Simulation summary

Ti$_2$ZrBa$_3$O$_9$ (space group No. 99), +3% axial strain in the [100] direction by MACE-MPA-0 (machine-learned potential) => energy difference ΔE with respect to the unstrained lattice 6.943 meV atom⁻¹, applied uniaxial stress (σ > 0 for tension) 5.307 GPa
YF3 (space group Pm-3m) by DFT (PBEsol) => V/N 20.3 Å3/atom; vs experiment: YF3 (Pnma): volume = 11.95 Å³/atom (diffraction)
Co$_3$MoGeSi$_3$ (space group No. 146) by DFT (PBEsol) => electronic density of states near the Fermi level (within about 0.2 eV) 0.742 states/eV per atom
ordered MoSe$_{0.5}$S$_{1.5}$, 2D sheet, under an in-plane biaxial strain of +0.8% by DFT-LDA => mean nearest-neighbor separation 2.398 Å, height difference Δz between the highest and lowest atoms 3.236 Å, shortest Mo–neighbor distance in the first coordination shell 2.374 Å, longest Mo–neighbour distance in the first coordination sphere 2.503 Å